InBPAs(11-20) surface in P3m1, 7.4 Å slab by vdW-DF-C09 => electron affinity (EA) 4.13 eV
NiAs-type chromium(II) telluride(11-20) surface in P63/mmc, 8.1 Å slab by PBE (remark: doubtful: it includes the strain energy of another functional's geometry) => γ_surf 0.40 J m⁻²
W2MoS6 in Cm, 2D sheet, 1-layer by optB88-vdW => E_vac − E_VBM 5.98 eV
VNbO4 in I41md, W substituting for Nb, 16.7% W by AM05 => density of states within about 0.4 eV of the Fermi energy 0.434 states/eV per atom, electron spin polarization in an energy window around E_F 79.58 %, total spin magnetic moment of the cell 13 μB, largest local spin magnetic moment μ_spin 1.794 μB
Pb3GeSe4, 2D sheet by PBE => calculated VBM–CBM gap 1.26 eV
HfTa2NbC4 in Cmmm by r2SCAN => density of states within about 0.4 eV of the Fermi energy 0.293 states/eV per atom
Ru3Ir5 in Amm2, neutral Ru-on-Ir antisite defect (RuIr) (site 3 of 3), 32 atoms per supercell by optB88-vdW => density of states within about 0.4 eV of the Fermi energy 1.008 states/eV per atom
SnGeSi6 in R3m, neutral missing Sn atom (VSn), 32-atom cell, μ_i = μ_i(pure element) by AM05 (remark: doubtful: it includes the strain energy of another functional's geometry) => formation energy E_f 3.15 eV
WReS2Se2 in Pm by r²SCAN+rVV10 => calculated VBM–CBM gap 0.00 eV
In3Ga2AlN6 in Cm, neutral missing Ga atom (VGa) (site 2 of 2), 36-atom cell, μ_i = μ_i(pure element) by r2SCAN => formation energy E_f 7.23 eV
orthorhombic stannous selenide in Pnma, 2D sheet, 3 layers thick by optB86b-vdW => calculated VBM–CBM gap 0.71 eV [measured: SnSe (alpha phase monolayer, staggered black-phosphorus type, Pnma): band gap = 2.12 eV (monolayer, film, 4.2 K, scanning tunneling spectroscopy)]
In2WO6(001) surface in P42/mnm, 9.6 Å slab by PBE => average distance from each atom to its closest neighbor 1.974 Å, distance between the top and bottom atomic planes of the slab 7.736 Å, minimum nearest-neighbour distance 1.893 Å
NaZnSb in P4/nmm, (100) surface, 8.8 Å film by r2SCAN => γ_surf 0.41 J m⁻²
NiZnAl4(100) surface in I422, 12.1 Å slab by LDA (remark: doubtful: it includes the strain energy of another functional's geometry) => γ_surf 1.36 J m⁻²
Li2IrGa in F-43m, Si substituting for Ga (SiGa), 1/8 substitution by PBEsol => substitution energy E_sub -0.68 eV
TiSi in Cmmm, (100) surface, 9.1 Å film by PBE => γ_surf 1.60 J m⁻²
ScSbSe2Te in R3m by LDA => formation energy -0.85 eV/atom
Na3LiS4 in P-6m2 by PBEsol (remark: without LO-TO splitting) => highest phonon wavenumber at q = 0 (without LO–TO splitting) 467 1/cm
Au4BrCl3 in Imm2 by PBE => formation energy -0.24 eV/atom
hexagonal rhenium diboride in P63/mmc, Se substituting for B (SeB), 1/16 substitution by r2SCAN => a 2.959 Å, unit-cell parameter c 7.543 Å, doped-site bond distance d_avg, averaged over the 3 nearest neighbours 2.094 Å, volume change per atom 5.042 %
MgScAlO4(11-20) surface in R3m, 8.1 Å slab by optB88-vdW (remark: doubtful: it includes the strain energy of another functional's geometry) => γ_surf 1.59 J m⁻²
Si4Ge3C in P-43m by PBE => longitudinal wave speed c_L in a polycrystal 6.796 km/s, shear sound speed (polycrystalline) 4.102 km/s, elastic Debye temperature θ_D 511.0 K
Ta2NbN3 in P-6, neutral Nb-on-Ta antisite (6-fold site), 36-atom cell, from the pure elements by MACE-MPA-0 (machine-learned potential) => formation energy E_f 0.14 eV
corundum-type In2O3 in R-3c, W substituting for In, 1 in 12 by r2SCAN (remark: doubtful) => substitution energy E_sub 1.82 eV